DFT results

crystal, space group, case, experimental value, functional, remark, result
Zn2InTeO6, C2/c, -, -, HSE06, -, computed band gap E_g 0.9 eV
PtB, "I4/mmm, No. 139", -, PtB (P63/mmc): volume = 9.91 Å³/atom (diffraction), r2SCAN, -, volume per atom 14 Å3/atom
Sr(VO)₂(PO₄)₂, "Fdd2, No. 43", -, -, HSE06, -, computed band gap E_g 3.2 eV
Ba2NiTeO6, Fm-3m, -, -, r²SCAN+U shifted to the HSE06 gap, -, zero-frequency electronic refractive index 2.01; high-frequency dielectric constant 4.02; refractive index at 589 nm 2.05; Abbe number 31; lowest photon energy with direct absorption coefficient α_dir ≥ 1 μm⁻¹ 3.89 eV; computed absorption edge offset above E_g 0.55 eV
Au₄SnSb, "C2/m, No. 12", tin-119 Mössbauer spectra, -, r2SCAN, -, isomer shift at Sn nuclei (CaSnO₃ or SnO₂ standard) 2.54 mm/s; tin quadrupole splitting Δ -0.74 mm/s; principal EFG component V_zz at the Sn site 8.88 ×10²¹ V/m²; (V_xx − V_yy)/V_zz at the Sn site 0.21
Ca₂Pt₆AsP, "Pmmn, No. 59", -, -, r2SCAN, -, plasma energy 3.70 eV; root-mean-square Fermi velocity 5.45 ×10⁵ m/s; interconnect figure of merit ρλ 21.7 ×10⁻¹⁶ Ω m²; smallest intraband plasma frequency 3.08 eV; highest plasma frequency ω_p in any direction 4.01 eV; ρλ product along the best axis 19.4 ×10⁻¹⁶ Ω m²
Cs2PdAuO4, Amm2, -, -, r2SCAN, -, first-neighbor distance r(Pd–O) 1.98 Å; first-neighbor distance r(Au–O) 1.99 Å; first-neighbor distance r(Cs–O) 2.98 Å
Ta₃Sn, "Pm3̄n, No. 223", -, -, r2SCAN, -, average QTAIM charge of Ta 0.30 e; average QTAIM charge of Sn -0.89 e
RuAl₄, "Cm, No. 8", -, -, r2SCAN, -, N(E_F) 0.33 per eV per atom
Ca₂Ag₄InSn₃, "P4̄m2, No. 115", -, -, r2SCAN, -, density of states at the Fermi level with spin-orbit coupling 0.42 per eV per atom
Ti₃Ta₃Sn₂, "Pmm2, No. 25", -, -, r2SCAN, -, volume per atom 18 Å3/atom
K₂BaZn₂Se₄, "C2/m, No. 12", -, -, r²SCAN+rVV10, -, energy above the convex hull 49 meV per atom; atomisation energy per atom 3.38 eV per atom; ρ 4.02 g/cm^3
GdAsS, "Pnma, No. 62", -, -, r2SCAN, -, electron occupation of the 5d subshell per gadolinium atom 1.9; electron occupation of the 4f subshell per gadolinium atom 7.1; Gd 4f-band center vs. E_F (occupied states) -5.29 eV; electron occupation of the 4s subshell per arsenic atom 1.7; As 4s-band center vs. E_F (occupied states) -10.86 eV; electron occupation of the 4p subshell per arsenic atom 3.4
TaRuAu, I4mm, -, -, r2SCAN, -, electron occupation of the 5d subshell per tantalum atom 3.8; Ta 5d-band center vs. E_F (occupied states) -3.22 eV; electron occupation of the 4d subshell per ruthenium atom 7.4; Ru 4d-band center vs. E_F (occupied states) -2.59 eV; electron occupation of the 5d subshell per gold atom 9.5; Au 5d-band center vs. E_F (occupied states) -5.30 eV
C₁₇H₁₇N₃O, "P2₁, No. 4", -, -, r²SCAN+rVV10, -, average QTAIM charge of C 0.11 e; average QTAIM charge of H 0.05 e; average QTAIM charge of O -1.11 e; average QTAIM charge of N -0.52 e
Sc₃TaAl₈, "R3m, No. 160", -, -, r2SCAN, -, average QTAIM charge of Sc 1.37 e; average QTAIM charge of Ta -0.05 e; average QTAIM charge of Al -0.51 e
C₉H₁₃NO₆S, "P2₁, No. 4", -, -, r²SCAN+rVV10, -, VB1–VB2 splitting 0.00 eV
Ba₂Mg₂GeSi, "P4mm, No. 99", -, -, r2SCAN, -, electron occupation of the 3p subshell per silicon atom 4.4; Si 3p-band center vs. E_F (occupied states) -1.74 eV
Sm₂SCl₄, "C2/c, No. 15", -, -, r2SCAN, 4f levels left out, hydrostatic pressure coefficient of the energy gap 3.7 meV/GPa; computed volumetric deformation potential of the energy gap -0.19 eV; computed logarithmic volume derivative of the minimum direct bandgap -0.30 eV; bulk modulus 52.5 GPa
CuFeV₄O₁₂, "C2, No. 5", -, -, HSE06, -, computed band gap E_g 1.1 eV
RbMnO₂, "P1̄, No. 2", -, -, r²SCAN+U, -, first-neighbor distance r(Mn–O) 1.89 Å; first-neighbor distance r(Rb–O) 2.76 Å
Ta₄NbRu₃, "P4/mmm, No. 123", -, -, r2SCAN, -, ratio of absorption cross-section to particle volume for a small sphere suspended in water at wavelengths of 400 to 700 nm 8.4 μm²/μm³; ratio of absorption cross-section to particle volume for a small sphere suspended in water at wavelengths of 700 to 1350 nm 3.3 μm²/μm³
PbNbF₇, "P2₁/m, No. 11", -, -, r2SCAN, -, volume per atom 14 Å3/atom
CH₈BeF₄LiNO, "P2₁/c, No. 14", -, -, r²SCAN+rVV10, -, CBM effective mass 1.00 m_0
CsKTl₂Te₂, "P3̄m1, No. 164", -, -, r²SCAN+rVV10, -, volume per atom 38 Å3/atom
CaZn₂(O₂)(PO₄)₂, "C2/c, No. 15", -, -, HSE06, -, max. abs. magnetic moment per O atom (within atomic spheres) 0.56 μ_B
ScAlTeO₆, "P3̄1c, No. 163", -, -, HSE06, -, computed band gap E_g 5.3 eV
CsAsS, C2/m, -, -, r²SCAN+rVV10, -, Bader volume averaged over Cs sites 36.7 Å^3; Bader volume averaged over As sites 28.1 Å^3; Bader volume averaged over S sites 32.5 Å^3
Ti₃PtO, "I4/mcm, No. 140", -, -, r2SCAN, -, ρλ along the worst axis 20.1 ×10⁻¹⁶ Ω m²; degree of spin polarization of the current 1 %
Co₇Pd, "Fm3̄m, No. 225", -, -, r2SCAN, "metallic, and in good metals electrons carry most of the heat", B/G 2.26; speed of sound (longitudinal) 5.85 km s⁻¹; shear-wave speed c_s 3.09 km s⁻¹; average sound velocity 3.45 km s⁻¹; T_D 456 K; κ_min 1.3 W/mK
KBiSe₂, "R3̄m, No. 166", -, -, r²SCAN+rVV10, -, modulus of rigidity (G) 22.9 GPa; Young's modulus of elasticity 57.4 GPa; Poisson ratio (ν) 0.25; ρ 5.63 g/cm^3; bulk modulus 38.3 GPa; universal anisotropy factor A_U 1.3
Y2RhGa8, P4/mmm, -, -, r2SCAN, -, bandwidth of hyperbolic dispersion 0.00 eV; mean interband ε″ (800–2500 nm) 39